A neutral S vacancy (site 3 of 3) in monoclinic ordered Hg0.5Zn0.5S0.75Se0.25 (Pm, no. 6) (32-atom supercell) was studied in GW (G0W0@r2SCAN), where its calculated largest eigenvalue gap in the neighborhood of the Fermi level equals 2.061 eV and its calculated energy gap between occupied and unoccupied states equals 2.061 eV. Within r²SCAN, tetragonal ordered Ga0.2Al0.8N (100) (I-4, no. 82) (film thickness 10.4 Å) is found to have a CBM depth below vacuum of 4.86 eV. I substituting for S (next to 1 Mo and 2 W) in WMoS2Se2 (Pmm2) (1 in 8) was studied in HSE06, where its calculated largest eigenvalue gap in the neighborhood of the Fermi level equals 0.778 eV and its calculated energy gap between occupied and unoccupied states equals 0.000 eV. Experiment gives WMoS2Se2 (alloy, P63/mmc) an optical gap of 1.74 eV (nanostructure, UV-Vis absorbance). Within r²SCAN, a Ti substitutional on Nb in tetragonal ordered LiTa0.5Nb0.5O3 (P4mm, no. 99) (1 out of 4) is found to have a net μ_spin per cell of 1 μ_B and a max. atomic spin moment ms of 0.201 μ_B.